First-principles data

[PBE0@PBE] HfSi3C4 (space group P3m1): theoretical lowest direct bandgap = 2.256 eV
[PBE0@PBE] Ge1 N8 Si3 Zn4 (space group P-4, tetragonal): theoretical lowest direct bandgap = 5.168 eV
[MS2] K1 La1 O6 Ti2 (space group Fm-3m, cubic): theoretical lowest direct bandgap = 2.200 eV
[PBE+D3(BJ)] tetragonal BiOCl (space group P4/nmm, tetragonal), ε = +2% along [001], all other strain components zero: theoretical lowest direct bandgap = 3.011 eV; vs expt.: unstrained BiOCl (P4/nmm): smallest direct gap 3.5 eV (298 K, optical absorption)
[DFT-LDA] SrLaGaO4 (space group I4mm): theoretical lowest direct bandgap = 3.474 eV
[HSEsol] In2 N5 Sc2 Y1 (space group Immm, orthorhombic), -0.8% (001) biaxial strain: theoretical lowest direct bandgap = 2.024 eV
[PW91] Al1 N3 Sc2 (space group Immm, orthorhombic): theoretical lowest direct bandgap = 1.611 eV
[r2SCAN meta-GGA] Te6O11Br2 (space group Cmcm), +4.5% shear strain between [001] and [010]: theoretical lowest direct bandgap = 3.018 eV
[HSE06@PBE] As1 Ga1 In1 P1 (space group P3m1, trigonal), -1% strain applied along the [0001] axis: theoretical lowest direct bandgap = 0.865 eV
[HSE06@PBE] B1 Ga2 In1 P4 (space group Pm, monoclinic): theoretical lowest direct bandgap = 1.144 eV
[HSE06 hybrid DFT] Cd1 S4 Zn3 (space group P3m1, trigonal): theoretical lowest direct bandgap = 2.824 eV; vs expt.: Cd0.25Zn0.75S (alloy, P63mc): band gap 3.2 eV (film, optical absorption)
[B3LYP] Cd2 Pb3 Se2 Te3 (space group Cm, monoclinic), at the lattice parameters of Cd2Hg3Se2Te3: theoretical lowest direct bandgap = 1.800 eV
[HSE06 hybrid DFT] Ag1 B1 F4 (space group Cmcm, orthorhombic): theoretical lowest direct bandgap = 5.356 eV
[DFT (PBE)] T2-phase NaNbO3, +2% biaxial (110) strain at constant perpendicular cell length: theoretical lowest direct bandgap = 1.754 eV; vs expt.: unstrained NaNbO3 (Pbcm): smallest direct gap 4.45 eV (295 K, spectroscopic ellipsometry)
[GW (G0W0@PBE)] Cu1 La1 O1 Se1 (space group P4/nmm, tetragonal), -2.4% (001) biaxial strain: theoretical lowest direct bandgap = 2.599 eV; vs expt.: unstrained Cu1 La1 O1 Se1 (P4/nmm): band gap 2.8 eV (direct)
[HSE06@PBE] Li16 N8 O1 Ta2 (space group R-3, rhombohedral): theoretical lowest direct bandgap = 4.615 eV
[GW (G0W0@PBE)] Li1 S6 Sb1 Ti2 (space group R3, rhombohedral), +1.5% strain applied along the [0001] axis: theoretical lowest direct bandgap = 1.454 eV
[PBE0] monoclinic HfO2 (space group P21/c, monoclinic), -1% (100) biaxial strain: theoretical lowest direct bandgap = 6.346 eV; vs expt.: unstrained HfO2 (monoclinic, P21/c): smallest direct gap 5.61 eV (powder, 300 K, diffuse reflectance)
[r2SCAN+rVV10] Ge2 O8 Ta1 Y1 (space group I-4m2, tetragonal): theoretical lowest direct bandgap = 4.167 eV
[DFT (PBEsol)] As1 Ga2 P1 (space group Cm, monoclinic), -1.5% strain applied along the [100] axis: theoretical lowest direct bandgap = 0.802 eV; vs expt.: GaP0.5As0.5 (alloy, F-43m): smallest direct gap 2.04 eV (polycrystal, 1e+17 carriers per cm³, 300 K, electroreflectance)
[PBE0@PBE] Ge3 N8 Si1 Sn2 (space group Pm, monoclinic): theoretical lowest direct bandgap = 3.177 eV
[r2SCAN meta-GGA] S3 Se1 Sn2, two-dimensional (2D) nanosheet, uniaxial ε = +1.5% along the shortest lattice translation: theoretical lowest direct bandgap = 1.370 eV
[r2SCAN+D3(BJ)] Ga8 S3 Se5 (space group P3m1, trigonal), -1% (0001) biaxial strain: theoretical lowest direct bandgap = 1.852 eV
[DFT-LDA] B1 Ga1 N1 P1 (space group P-6m2, hexagonal), -0.5% (0001) biaxial strain: theoretical lowest direct bandgap = 0.726 eV
[r2SCAN meta-GGA] Ge2 Si1 Sn1 (space group Cm, monoclinic), +1% (001) biaxial strain: theoretical lowest direct bandgap = 0.388 eV
[DFT (PBEsol)] BaSr3Si4N8 (space group Cm), +1.5% biaxial strain in the (001) plane: theoretical lowest direct bandgap = 2.676 eV
[revPBE] Cd1 Pb1 S2 (space group R3m, rhombohedral): theoretical lowest direct bandgap = 1.884 eV
[GW (G0W0@PBE)] C3 Pb1 Si2 (space group P3m1, trigonal), at 1.5 GPa: theoretical lowest direct bandgap = 2.085 eV
[DFT (PBE)] Mg3 S5 Zn2 (space group Immm, orthorhombic), ε = -3% along [010], all other strain components zero: theoretical lowest direct bandgap = 1.192 eV
[DFT (PBE)] Li3OCl (space group Pm-3m), +2.25% biaxial strain in the (111) plane, other dimensions held: theoretical lowest direct bandgap = 4.821 eV
[HSE06@PBE] Mg2 O5 Zn3 (space group Imm2, orthorhombic): theoretical lowest direct bandgap = 3.222 eV; vs expt.: Zn0.6Mg0.4O (alloy, wurtzite, P63mc): optical gap 4.35 eV (film, 298 K, direct-gap plot, excitonic edge, barrier layer, optical transmittance)
[HSE06@PBE] Ba2HfZrO6 (space group P4/mmm), on the lattice of Pb2HfZrO6: theoretical lowest direct bandgap = 5.199 eV